Computed values

Within r²SCAN+rVV10, ScSb3Te6 [P21/m] is found to have a volume of 32.2 Å3/atom. Cs3Mg2Cl7 [I4/mmm, no. 139] was studied in DFT-r2SCAN, where its volume equals 29.3 Å3/atom. In the lab, Cs3Mg2Cl7 (I4/mmm) shows a volume of 27.95 Å³/atom (diffraction). Within r²SCAN+rVV10, Zn2Sn2As3P [C2, no. 5] is found to have a volume of 24.3 Å3/atom. CdCrO(AsO4) [C2/c, no. 15] was studied in r²SCAN+U, where its volume equals 11.9 Å3/atom. Within DFT-r2SCAN, MoSi2-type Ti2Pd is found to have a volume of 15.9 Å3/atom. In experiments on it, the volume is 16.00 Å³/atom (diffraction). Al2Si2O5(OH)4 [P1, no. 1] was studied in r²SCAN+rVV10, where its volume equals 9.5 Å3/atom. In the lab, it shows a volume of 9.67 Å³/atom (2 K, diffraction). K4CdP2 [R-3m] was studied in DFT-r2SCAN, where its volume equals 36.1 Å3/atom. Rh6Pb2B [Fm-3m, no. 225] was studied in DFT-r2SCAN, where its volume equals 14.9 Å3/atom. Within DFT-r2SCAN, Ta2MoTc [Fm-3m, no. 225] is found to have a volume of 16.3 Å3/atom. Within r²SCAN+rVV10, Li2BeI4 [I-4, no. 82] is found to have a volume of 31.7 Å3/atom. Within r²SCAN+U, La2Mo2O7 [Pnnm, no. 58] is found to have a volume of 13.4 Å3/atom. When La2Mo2O7 (Pnnm) is measured, the volume is 13.05 Å³/atom (diffraction). Zr3Co [Cmcm] was studied in DFT-r2SCAN, where its volume equals 19.9 Å3/atom. Measurements on Zr3Co (Cmcm) find a volume of 19.83 Å³/atom (diffraction). HfTiSb [Pnma] was studied in DFT-r2SCAN, where its volume equals 20.2 Å3/atom. Within DFT-r2SCAN, CuPt-ordered Ga2AsP is found to have a volume of 21.5 Å3/atom. Within DFT-r2SCAN, Ra3RuO6 [C2/m, no. 12] is found to have a volume of 17.8 Å3/atom. Within DFT-r2SCAN, SrCuSeF [P4/nmm, no. 129] is found to have a volume of 18.1 Å3/atom. In experiments on it, the volume is 18.25 Å³/atom (diffraction).